C5H12N2O (P21/c): calculated and measured properties

Volume
- calculated, r2SCAN+rVV10: 7.8 Å³/atom
- measured: 8.62 Å³/atom (293 K, diffraction)